## MgHg$_2$Se$_2$Te (Imm2)
N12 results
mean atomic volume: 30 Å³ per atom

## TiRhCuGa (F$\bar{4}$3m), biaxial ε$_∥$ = +2.4%, (111) plane
rMS-RPBEl results
mean atomic volume: 14 Å³ per atom

## In$_3$AlSb$_2$As$_2$ (R3m), biaxial ε$_∥$ = -1.2%, (0001) plane
hybrid DFT (HSE06) results
mean atomic volume: 30 Å³ per atom

## Zn4Ag3 (I4/mmm)
DFT (PBEsol) results
mean atomic volume: 15 Å³ per atom

## Mg2Sn3O8 (C2/m)
OFR2 results
mean atomic volume: 12 Å³ per atom

## 4H-SnSe$_2$ (P6$_3$mc)
rVV10 results
mean atomic volume: 27 Å³ per atom
measured: SnSe2 (P-3m1): volume = 25.73 Å³/atom (diffraction)

## BAl$_2$As$_3$ (P3m1)
DFT (PBEsol) results
mean atomic volume: 20 Å³ per atom

## PtPd$_2$ (P$\bar{3}$m1)
EAM (force field) results
mean atomic volume: 15 Å³ per atom

## PtZn$_3$ (P6$_3$/mmc)
OFR2 results
mean atomic volume: 14 Å³ per atom

## HfTiSnPtSe$_8$ (P2/m)
r²SCAN+D3(BJ) results
mean atomic volume: 24 Å³ per atom

## WSSe (R3m), +1.5% biaxial strain in the (0001) plane
GFN1-xTB (tight binding) results
remark: doubtful: it relaxed to a cell whose proportions differ from the given one's by over 8%
mean atomic volume: 18 Å³ per atom

## NiCo$_2$Sn$_2$ (P$\bar{6}$m2)
hybrid DFT (HSE06) results
remark: not the ground state; doubtful
mean atomic volume: 17 Å³ per atom